tetragonal CsIr4Ga3 (space group P4/mmm) by r2SCAN+rVV10 (remark: the magnetic order is undecided) → highest magnetic moment on any atom 0.34 μB, μ_0M_s 0.10 T, abs((N_↑ − N_↓)/(N_↑ + N_↓)) at E_F 34 %, energy by which FM order is favored over the best competing order 0.0 meV per magnetic atom
cubic V4Mn3Fe (space group Im-3m) by r2SCAN → highest magnetic moment on any atom 2.81 μB, μ_0M_s 0.15 T, abs((N_↑ − N_↓)/(N_↑ + N_↓)) at E_F 7 %
trigonal In3Ga8CmF36 (space group P321) by r2SCAN (remark: the magnetic order is undecided) → highest magnetic moment on any atom 6.35 μB, μ_0M_s 0.13 T, energy by which FM order is favored over the best competing order 0.0 meV per magnetic atom
trigonal Cr2Ta2S7 (space group P3) by r2SCAN → highest magnetic moment on any atom 2.66 μB, μ_0M_s 0.11 T, abs((N_↑ − N_↓)/(N_↑ + N_↓)) at E_F 84 %, energy by which FM order is favored over the best competing order -9 meV per magnetic atom
LuY9Co8Al6 (space group Pm) by r2SCAN → highest magnetic moment on any atom 1.44 μB, abs((N_↑ − N_↓)/(N_↑ + N_↓)) at E_F 1 %, energy by which FM order is favored over the best competing order -59 meV per magnetic atom
double perovskite Y2NiMnO6 by r2SCAN+U → highest magnetic moment on any atom 2.71 μB, μ_0M_s 0.54 T, energy by which FM order is favored over the best competing order 13 meV per magnetic atom [observed: ordered moment = 3.12 μB (for Mn, 10 K, neutron powder diffraction), saturation moment per atom = 0.485 μB (polycrystal, magnetisation at 5 K and 5 T)]
orthorhombic perovskite SrTcO3 (space group Pnma) by HSE06 → highest magnetic moment on any atom 1.61 μB, μ_0M_s 0.00 T, energy by which FM order is favored over the best competing order -298 meV per magnetic atom [observed: ordered moment = 2.13 μB (for Tc, at a low temperature)]
tetragonal TiV19O20 (space group I4) by r2SCAN+U → highest magnetic moment on any atom 2.21 μB, μ_0M_s 0.03 T
SnV2CS2 (space group P-3m1) by r2SCAN (remark: the magnetic order is undecided) → highest magnetic moment on any atom 0.06 μB, μ_0M_s 0.02 T, abs((N_↑ − N_↓)/(N_↑ + N_↓)) at E_F 7 %, energy by which FM order is favored over the best competing order -1 meV per magnetic atom
triclinic GdBi11O12(CO3)(SO3)5 (space group P1) by r2SCAN (remark: the magnetic order is undecided) → highest magnetic moment on any atom 6.89 μB, μ_0M_s 0.12 T, energy by which FM order is favored over the best competing order 0.0 meV per magnetic atom
monoclinic CoIrGe2 (space group P2_1/m) by r2SCAN → highest magnetic moment on any atom 1.14 μB, μ_0M_s 0.00 T, abs((N_↑ − N_↓)/(N_↑ + N_↓)) at E_F 0.00 %, energy by which FM order is favored over the best competing order -75 meV per magnetic atom
hexagonal Ta3Cr2Si3B (space group P6_3/mcm) by r2SCAN → highest magnetic moment on any atom 2.15 μB, μ_0M_s 0.00 T, abs((N_↑ − N_↓)/(N_↑ + N_↓)) at E_F 0.00 %, energy by which FM order is favored over the best competing order -131 meV per magnetic atom
tetragonal Mn3Si (space group I-4) by r2SCAN → highest magnetic moment on any atom 3.55 μB, μ_0M_s 0.00 T, abs((N_↑ − N_↓)/(N_↑ + N_↓)) at E_F 0.00 %, energy by which FM order is favored over the best competing order -61.2 meV per magnetic atom [observed: Mn3Si (Fm-3m): ordered moment = 0.19 μB (single crystal, for Mn, single-crystal neutron diffraction)]
cubic NbIn4 (space group Im-3m) by r2SCAN (remark: the magnetic order is undecided) → highest magnetic moment on any atom 0.37 μB, μ_0M_s 0.00 T, abs((N_↑ − N_↓)/(N_↑ + N_↓)) at E_F 0.00 %, energy by which FM order is favored over the best competing order -1 meV per magnetic atom
La4O (space group P3m1) by r2SCAN → highest magnetic moment on any atom 0.18 μB, μ_0M_s 0.01 T, abs((N_↑ − N_↓)/(N_↑ + N_↓)) at E_F 11 %, energy by which FM order is favored over the best competing order 73 meV per magnetic atom
tetragonal FeNi8Ga3 (space group P4/mmm) by r2SCAN → highest magnetic moment on any atom 2.91 μB, μ_0M_s 0.45 T, abs((N_↑ − N_↓)/(N_↑ + N_↓)) at E_F 57 %, energy by which FM order is favored over the best competing order 41 meV per magnetic atom
rhombohedral Ti2CdN (space group R-3m) by r2SCAN (remark: the magnetic order is undecided) → highest magnetic moment on any atom 0.19 μB, μ_0M_s 0.06 T, abs((N_↑ − N_↓)/(N_↑ + N_↓)) at E_F 20 %, energy by which FM order is favored over the best competing order 2 meV per magnetic atom
trigonal Mg4Co7Ge (space group P-3m1) by r2SCAN (remark: the magnetic order is undecided) → highest magnetic moment on any atom 2.01 μB, μ_0M_s 0.00 T, abs((N_↑ − N_↓)/(N_↑ + N_↓)) at E_F 0.00 %, energy by which FM order is favored over the best competing order -3.9 meV per magnetic atom
Ti5Au4 (space group C2/m) by r2SCAN (remark: the magnetic order is undecided) → highest magnetic moment on any atom 1.10 μB, μ_0M_s 0.00 T, abs((N_↑ − N_↓)/(N_↑ + N_↓)) at E_F 0.00 %, energy by which FM order is favored over the best competing order -1 meV per magnetic atom
monoclinic Ti8MoC6Sb2 (space group Cm) by r2SCAN (remark: the magnetic order is undecided) → highest magnetic moment on any atom 0.09 μB, μ_0M_s 0.03 T, abs((N_↑ − N_↓)/(N_↑ + N_↓)) at E_F 13 %, energy by which FM order is favored over the best competing order 2 meV per magnetic atom
monoclinic CaCo3As8O16 (space group P2/m) by r2SCAN → highest magnetic moment on any atom 2.56 μB, μ_0M_s 0.08 T, energy by which FM order is favored over the best competing order -5 meV per magnetic atom
tetragonal Lu2Nb3N (space group P4/nmm) by r2SCAN (remark: the magnetic order is undecided) → highest magnetic moment on any atom 0.20 μB, μ_0M_s 0.01 T, abs((N_↑ − N_↓)/(N_↑ + N_↓)) at E_F 0.00 %, energy by which FM order is favored over the best competing order 1 meV per magnetic atom
rhombohedral CoS (space group R3m) by r2SCAN → highest magnetic moment on any atom 0.59 μB, μ_0M_s 0.00 T, abs((N_↑ − N_↓)/(N_↑ + N_↓)) at E_F 0.00 %, energy by which FM order is favored over the best competing order -6 meV per magnetic atom
monoclinic TiNb4Se10 (space group Pm) by r2SCAN+rVV10 (remark: the magnetic order is undecided) → highest magnetic moment on any atom 0.53 μB, μ_0M_s 0.00 T, energy by which FM order is favored over the best competing order -2 meV per magnetic atom
orthorhombic Th2MoTc2CoSi4 (space group Ibam) by r2SCAN (remark: the magnetic order is undecided) → highest magnetic moment on any atom 0.32 μB, μ_0M_s 0.08 T, abs((N_↑ − N_↓)/(N_↑ + N_↓)) at E_F 32 %, energy by which FM order is favored over the best competing order 1 meV per magnetic atom
trigonal Sr14Ni7O27 (space group P3) by r2SCAN (remark: the magnetic order is undecided) → highest magnetic moment on any atom 1.58 μB, μ_0M_s 0.04 T, energy by which FM order is favored over the best competing order 0.0 meV per magnetic atom
monoclinic Co15IrPt56 (space group C2/m) by r2SCAN → highest magnetic moment on any atom 2.32 μB, μ_0M_s 0.53 T, abs((N_↑ − N_↓)/(N_↑ + N_↓)) at E_F 5 %, energy by which FM order is favored over the best competing order 15 meV per magnetic atom
triclinic Li3Mg5Ti14Si2O32 (space group P1) by r2SCAN+U → highest magnetic moment on any atom 0.71 μB, μ_0M_s 0.02 T
Ca2Ni3 (space group P-3m1) by r2SCAN+rVV10 (remark: the magnetic order is undecided) → highest magnetic moment on any atom 0.37 μB, μ_0M_s 0.06 T, abs((N_↑ − N_↓)/(N_↑ + N_↓)) at E_F 29 %, energy by which FM order is favored over the best competing order 1 meV per magnetic atom
Mo3Co3N (space group Fd-3m) by r2SCAN → highest magnetic moment on any atom 1.96 μB, μ_0M_s 0.84 T, abs((N_↑ − N_↓)/(N_↑ + N_↓)) at E_F 49 %, energy by which FM order is favored over the best competing order 83.8 meV per magnetic atom
hexagonal FeMoN2 (space group P6_3/mmc) by r2SCAN → highest magnetic moment on any atom 3.35 μB, μ_0M_s 0.00 T, abs((N_↑ − N_↓)/(N_↑ + N_↓)) at E_F 0.00 %, energy by which FM order is favored over the best competing order -28 meV per magnetic atom
BiMo2O7 (space group P2/c) by r2SCAN → highest magnetic moment on any atom 0.19 μB, μ_0M_s 0.00 T, energy by which FM order is favored over the best competing order -10 meV per magnetic atom